Computed values

Within rev-vdW-DF2, 3R-MoS2 (remark: doubtful: it includes the strain energy of another functional's geometry) is found to have a heat of formation of -1.04 eV/atom. When MoS2 (P63/mmc) is measured, the formation enthalpy is -64.96 kcal/mol, or -0.939 eV/atom.

AlSe (No. 12) was studied in r²SCAN+D3(BJ), where its theoretical E_g equals 1.55 eV.

A neutral Li interstitial in 1T-TiSe2 (P-3m1) (under -3.6% of biaxial strain in the (0001) plane, 27-atom cell) was studied in PBE+D3(BJ), where its DOS within ~0.4 eV of E_F equals 0.360 states/eV per atom.

The point defect N_O (3-fold site) in ordered Sn0.5Si0.5O2 (No. 65) (1 in 16) was studied in PBEsol (remark: doubtful), where its largest atomic spin magnetic moment equals 0.267 μ_B.

A (10-10)-oriented surface of stage-1 LiC6 (14.9 Å film) was studied in r2SCAN, where its vacuum work function equals 5.59 eV.

Ga substituting for C (next to 4 C) in SiC (Pmm2) (under +2.4% of biaxial strain in the (010) plane, 1 in 16) was studied in PBE, where its DOS within ~0.4 eV of E_F equals 0.102 states/eV per atom.

The (0001) surface of SnO2 (P3121) (8.3 Å film) was studied in HSE06, where its theoretical E_g equals 3.34 eV. In the lab, bulk SnO2 (tetragonal, P42/mnm) shows a band gap of 3.6 eV.

CoNi3GeSi3 (No. 6) was studied in PBEsol, where its DOS within ~0.4 eV of E_F equals 0.308 states/eV per atom.

N substituting for O in CsOs2O6 (I41/amd) (1 in 24) was studied in PBE, where its DOS within ~0.4 eV of E_F equals 0.527 states/eV per atom.

Within PBEsol0, ZnInGaTe4 (I-4) is found to have a theoretical E_g of 2.15 eV.

ordered Na0.5Li0.5NO3 (No. 148) was studied in PBEsol, where its average ε_∞ equals 2.491, its orientationally averaged refractive index in the long-wavelength limit equals 1.578 and its extraordinary minus ordinary refractive index equals -0.260.

ordered Ga0.6Al0.4P (No. 8) was studied in HSE06@PBE, where its theoretical lowest direct band-gap energy E_dir equals 2.759 eV.

Within PET-OMat-S (machine-learned potential), HfTiGe2Si2 (F222) (remark: without LO-TO splitting) is found to have a highest-frequency Γ mode without LO–TO splitting of 315 cm⁻¹.

MgNi2In (I4/mmm) was studied in SevenNet-l3i5 (machine-learned potential), where its cell volume per atom equals 14.7 Å³/atom.

A (110)-oriented surface of CaGa2C2 (No. 10) (7.7 Å film) was studied in PBEsol (remark: doubtful: it includes the strain energy of another functional's geometry), where its surface energy σ equals 0.41 J/m2.

Within PBEsol, a neutral Ge vacancy (next to 3 Ge and 1 Sn) in SnGe3 (R3m) (28-atom cell, Ge-rich) is found to have a formation energy of 1.50 eV.

Within PBE, the (001) surface of rock-salt TiC (Fm-3m) (12.9 Å film) is found to have a vacuum work function of 4.53 eV. When it is measured, the work function is 3.8 eV ((001) face, experiment quoted from Oshima et al.).

Within PBEsol, the neutral point defect V_O (site 1 of 3) in brownmillerite Ba2In2O5 (36-atom cell) is found to have a maximum host-atom displacement of 0.379 Å.

Within PBE, the (11-20) surface of HfTaC2 (R-3m) (9.5 Å film) (remark: doubtful: it includes the strain energy of another functional's geometry) is found to have a surface energy σ of 3.66 J/m2.

Within r²SCAN+rVV10, a neutral Ge vacancy in Ti2SiGe (C2/m) (28-atom cell, from the pure elements) (remark: doubtful: it includes the strain energy of another functional's geometry) is found to have a formation energy of 1.96 eV.

Within PBE+D3(BJ), ordered PtS0.5TeSe0.5 (No. 156) is found to have a DOS within ~0.4 eV of E_F of 0.302 states/eV per atom and an E_mix (ref. Pt2SSe3 and Pt2STe3, both P3m1) of -8.348 meV atom⁻¹.

A (100)-oriented surface of PtIrSi2 (No. 31) (3.5 Å film) was studied in revPBE, where its vacuum work function equals 4.61 eV.

The neutral point defect V_Pb (next to 4 Ge) in PbSiGe2 (No. 156) (32-atom cell) was studied in r2SCAN, where its DOS within ~0.4 eV of E_F equals 0.262 states/eV per atom.

Within PBEsol, the neutral point defect Ga_Sb (site 4 of 5) in ordered In0.6Ga0.2Al0.2Sb (No. 160) (40-atom cell, from the pure elements) is found to have a formation energy of 1.32 eV.